Computed values

According to SCAN+rVV10, vanadium monoboride (VB) (Pnma) (remark: doubtful: the cell isn't fully relaxed) has a mean atomic volume of 9.0 Å³ per atom. In experiments on VB (Cmcm), the volume is 9.43 Å³/atom (diffraction).
According to r2SCAN+D3(BJ), C$_2$N$_2$H$_5$Cl (Cmc2$_1$) has a mean atomic volume of 10.6 Å³ per atom.
At the r2SCAN+rVV10 level, Ta2Nb2Ru (I4/mmm) shows a mean atomic volume of 16.8 Å³ per atom.
According to r2SCAN, Cd$_3$MgSe$_3$Te (P3m1) has a mean atomic volume of 29.8 Å³ per atom.
At the MACE-MPA-0 (machine-learned potential) level, CoFe$_2$Ni$_3$ (Cmmm) shows a mean atomic volume of 11.3 Å³ per atom.
At the PBEsol level, TeZr$_2$ (C2/m) shows a mean atomic volume of 24.0 Å³ per atom.
According to HSE06, InLaOSe$_2$ (P4/nmm) has a mean atomic volume of 22.9 Å³ per atom.
At the PBEsol level, K$_2$NaO$_4$Sb (I$\bar{4}$) shows a mean atomic volume of 18.3 Å³ per atom.
At the r2SCAN level, BaLaNO (Pca21) shows a mean atomic volume of 23.4 Å³ per atom.
At the HSE06 level, NTi$_4$ (Pm$\bar{3}$m) shows a mean atomic volume of 14.2 Å³ per atom.
At the PBEsol level, CoNi2Cu4 (Immm) shows a mean atomic volume of 10.9 Å³ per atom.
According to CHGNet 0.3.0 (machine-learned potential), U2RhC2 (I4/mmm) has a mean atomic volume of 15.0 Å³ per atom.
At the PBEsol level, BiN$_4$SbZn$_2$ (Pmn2$_1$) shows a mean atomic volume of 14.4 Å³ per atom.
According to PET-MAD-S 1.6 (machine-learned potential), CrTa$_{12}$ (R$\bar{3}$m) has a mean atomic volume of 18.0 Å³ per atom.
At the PBEsol level, Cd$_3$MgSTe$_3$ (P3m1) shows a mean atomic volume of 31.2 Å³ per atom.
At the MACE-MPA-0 (machine-learned potential) level, Be$_3$HgS$_4$ (P$\bar{4}$3m) shows a mean atomic volume of 17.1 Å³ per atom.
At the r2SCAN level, Rh$_8$Ti (I4/mmm) shows a mean atomic volume of 13.9 Å³ per atom.
At the PET-OMat-S (machine-learned potential) level, zinc telluride (ZnTe) shows a mean atomic volume of 29.5 Å³ per atom. In experiments on it, the volume is 28.22 Å³/atom (diffraction).
At the MEAM (force field) level, MoPt8 (I4/mmm) shows a mean atomic volume of 14.9 Å³ per atom.
According to PBEsol, Cu$_4$MgP$_2$ (C2/m) has a mean atomic volume of 13.4 Å³ per atom.
According to PBEsol, Cr2B (I4/mcm) has a mean atomic volume of 9.1 Å³ per atom. When it is measured, the volume is 9.67 Å³/atom (diffraction).
At the r2SCAN level, As$_2$CoP$_2$Rh (Pc) shows a mean atomic volume of 15.2 Å³ per atom.
At the r2SCAN level, CoO$_6$ReSr$_2$ (P2$_1$/c) (remark: not the ground state) shows a mean atomic volume of 12.2 Å³ per atom. In the lab, CoO6ReSr2 (I4/m) shows a volume of 12.30 Å³/atom (diffraction).
According to optPBE-vdW, FeOsRu$_2$Ta$_{12}$ (Cm) has a mean atomic volume of 16.9 Å³ per atom.